Mn2AsP (Pmc21), 3/3 superlattice / WC (remark: doubtful: it includes the strain energy of another functional's geometry) / E_form: -0.49 eV atom⁻¹
VSnSe2S2 (P-3m1), 4/4 superlattice / PBE+D3(BJ) / E_form: -0.55 eV atom⁻¹
WSeTe, nanosheet, bilayer, parallel stacking, Te over Se / vdW-DF-C09 (remark: doubtful) / EA: 4.74 eV
CdSO4 (Cmcm) / PBE0@PBE / theoretical E_gap: 5.46 eV
PbBi2Te4, nanosheet, parallel-stacked bilayer, Te on top of Te / rev-vdW-DF2 / EA: 4.56 eV
PdPtGeSi (Pmc21), 1/1 superlattice / PBEsol / average DOS within approximately ±0.4 eV of the Fermi level: 0.261 states/eV per atom
ScInGa2O6 (P-6m2), 2 + 2 superlattice / WC / orientationally averaged effective hole mass (harmonic average): 2.620 m_0
FeCoNi (I4mm) / MEAM (force field) / V/N: 11.3 Å3/atom
CoPdNi2Ge2Si2 (Pm), 2/2 superlattice / PBEsol / ρ: 7.714 g/cm^3 / mean nearest-neighbor separation: 2.316 Å / unit-cell parameter a: 5.860 Å / unit-cell edge length b: 3.331 Å / c-axis lattice parameter: 10.68 Å / lattice parameter β (conventional cell): 90.20 °
Mn3InC (Pm-3m) / LDA / average DOS within approximately ±0.4 eV of the Fermi level: 0.980 states/eV per atom / electron spin polarization in an energy window around EF: -20.28 % / maximum site-projected spin moment: 1.301 Bohr magnetons
Fe2CoNi (P4/mmm) / MACE-MPA-0 (machine-learned potential) / V/N: 11.5 Å3/atom
In2GaAlAs2P2 (Pm), 4/4 superlattice / PET-MAD-S 1.6 (machine-learned potential) / V/N: 24.2 Å3/atom
PdRh (P-3m1), 3/3 superlattice / PBEsol / V/N: 14.0 Å3/atom
In2AlGaSb4 (Pm), 1/1 superlattice / SCAN (remark: doubtful: it includes the strain energy of another functional's geometry) / E_form: -0.16 eV atom⁻¹
ScTaAlAs (Pm) / optB86b-vdW / average DOS within approximately ±0.4 eV of the Fermi level: 0.364 states/eV per atom
BN, nanosheet / HSE06 (remark: doubtful: the step to a band edge, which was taken from another method's bands, may not hold here) / theoretical smallest valence-to-conduction band gap at the same k-point: 6.099 eV
CrFeC2 (P-6m2) / PBE / net magnetization: 0.52 Bohr magnetons per atom
wurtzite CdS / r2SCAN / V/N: 25.5 Å3/atom [experimental value: volume = 25.12 Å³/atom (diffraction)]
Sr2MnWO6 (Fm-3m) / HSEsol / maximum site-projected spin moment: 4.401 Bohr magnetons [experimental value: Sr2MnWO6 (P21/c): ordered moment = 4.54 μB (for Mn, 2.4 K, neutron powder diffraction)]
BaAl2Ga2 (I4/mmm), 1/1 superlattice / PBEsol / E_form: -0.37 eV atom⁻¹
NbW2CrAs2 (P4mm) / r2SCAN (remark: doubtful: it includes the strain energy of another functional's geometry) / E_form: -0.02 eV atom⁻¹
TaSe2, sheet, two layers, turned 180°, Se over Ta / SCAN / vacuum work function: 5.56 eV
MgGeAs2 (I-42d) / PBEsol / average electron effective mass: 0.07 m_0
YNbN2S (P-6m2) / PBE (remark: doubtful: it includes the strain energy of another functional's geometry) / E_form: -1.37 eV atom⁻¹
Mg2Zn2SSe2Te (P-421m), 2 + 2 superlattice / PBE / ρ: 4.008 g/cm^3 / mean nearest-neighbor separation: 2.486 Å / unit-cell parameter a: 5.903 Å / c-axis lattice parameter: 11.82 Å / average nearest-neighbor distance around Zn (CN = 4): 2.520 Å / average nearest-neighbor distance around Mg (CN = 4): 2.604 Å
Hf3CN (R32) / PBEsol / average DOS within approximately ±0.4 eV of the Fermi level: 0.552 states/eV per atom
TiSeS (P-3m1), 4 + 4 superlattice / r2SCAN+D3(BJ) / theoretical E_gap: 0.00 eV
AgAuCuIn (Pmm2), 2/2 superlattice / r2SCAN / ρ: 11.69 g/cm^3 / mean nearest-neighbor separation: 2.799 Å / unit-cell parameter a: 4.604 Å / unit-cell edge length b: 12.41 Å / c-axis lattice parameter: 4.803 Å / average nearest-neighbor distance around Ag (CN = 12): 2.906 Å
Zn3Cd3S2Se2Te2 (Pm), 1/1 superlattice / Stillinger-Weber (force field) / K0: 64 GPa
HfTiNb2C2N2 (P3m1), 1/1 superlattice / r2SCAN / V/N: 10.9 Å3/atom
HfZrV2Si2Ge2 (Pmm2), 2/2 superlattice / PBEsol / E_form: -0.37 eV atom⁻¹
NbMoS4 (P-6m2) / GFN1-xTB (tight binding) / V/N: 17.0 Å3/atom